Simulation summary

MgAu2Ga (space group P4/mmm, No. 123) / HSE06 hybrid DFT / computed band gap 0.00 eV
SbRh3 (space group Pm-3m), +2.4% biaxial strain in the (001) plane, other dimensions held / HISS / computed band gap 0.00 eV
ordered Ga0.2Al0.8P (space group I-4, No. 82) / TPSSh / computed band gap 2.21 eV
ZnTe (zinc telluride) (space group P6422, No. 181), +2.25% [0001] uniaxial strain / DD-RSH-CAM / computed band gap 1.45 eV; vs measured: unstrained ZnTe (F-43m): band gap = 2.26 eV (bulk)
BaCrNiAs2 (space group I-4m2, No. 119), +3.6% (100) biaxial strain / DFT-LDA / computed band gap 0.00 eV
NaLi2ScP2 (space group P-3m1, No. 164) / vdW-DF-cx / computed band gap 0.36 eV
Ruddlesden–Popper Sr3Ti2O7 (space group I4/mmm, No. 139) / r2SCAN+D3(BJ)-ATM / computed band gap 2.36 eV; vs measured: band gap = 3.44 eV (powder, 295 K, diffuse reflectance)
VPb2Br6 (space group C2/m, No. 12), keeping the VPb2I6 lattice / LDA+U / computed band gap 1.72 eV
K2TlAsCl6 (space group R3, No. 146), -0.8% (11-20) biaxial strain / DFT-LDA / computed band gap 2.25 eV
CsBeCl3 (space group Cmc21, No. 36) / EV93 / computed band gap 6.34 eV
LaRhAs (space group P63/mmc, No. 194) / TM / computed band gap 0.00 eV
Ti3Ga (space group Pmmn) / HSE06 hybrid DFT / computed band gap 0.00 eV
YCu4Zn2 (space group I4/mmm, No. 139), (001) biaxial strain, ε_∥ = +2.25%, ε_⊥ = 0 / MS0 / computed band gap 0.00 eV
Ge (germanium) (space group C2/m, No. 12) / SCAN / computed band gap 0.00 eV
CsAuMnTe2 (space group Cmme), on the lattice of CsAuHgTe2 / r2SCANh / computed band gap 2.01 eV
YAlO3 (yttrium monoaluminate) (space group P3m1, No. 156) / HSE06 hybrid DFT / computed band gap 4.38 eV
Y4Se3SCl4 (space group Fmm2, No. 42), +2.25% [100]/[001] shear strain / r2SCAN+D3(BJ)-ATM / computed band gap 2.84 eV
AgNCO (space group Cmcm, No. 63) / LDA+U / computed band gap 1.81 eV; vs measured: optical gap = 4.0 eV (optical)
otavite (cadmium(II) carbonate) (space group R-3c, No. 167), at 4.5 gigapascals / HSE06 hybrid DFT / computed band gap 4.68 eV
Sr3TiAl2O9 (space group P-3m1, No. 164), (0001) biaxial strain, ε_∥ = +1%, ε_⊥ = 0 / r2SCAN meta-GGA / computed band gap 0.00 eV
ordered GeTe0.5SSe0.5 (space group Cm, No. 8) / HSE06+D3(BJ) / computed band gap 1.58 eV
MgPbP2 (space group I-42d, No. 122) / HSE06 hybrid DFT / computed band gap 1.10 eV
PdNiP (space group P-62m, No. 189) / SCAN+rVV10 / computed band gap 0.00 eV
Co2Pt3Cu (space group P4/mmm) / optB88-vdW / computed band gap 0.00 eV
V4NiZn (space group P4/mmm, No. 123) / HSEsol / computed band gap 0.00 eV
BeCu2SnSeS3 (space group P1, No. 1) / GW (G0W0@r2SCAN) / computed band gap 1.23 eV
HfInSn (space group Cmcm) / DFT-LDA / computed band gap 0.00 eV
rock-salt baria (space group Fm-3m, No. 225), +3% [001]/[110] shear strain / DD-PBE0 (remark: doubtful: differences from other cells or methods may come from unequal k-meshes, smearings or other settings) / computed band gap 3.93 eV; vs measured: unstrained BaO (Fm-3m): band gap = 4.2 eV (single crystal)
In4Te3 (space group R-3m) / HSEsol / computed band gap 0.00 eV; vs measured: In4Te3 (Pnnm): band gap = 0.46 eV
ZrGeO4 (space group Cmmm), -1.5% uniaxial strain along [100] / DD-r2SCANH / computed band gap 3.85 eV
B2AsSb (space group R3m, No. 160), +3% [1-100] uniaxial strain / HSE06 hybrid DFT / computed band gap 1.10 eV
Zr5VC6 (space group P-3m1), on the lattice of Ta5VC6 / r2SCAN meta-GGA / computed band gap 0.00 eV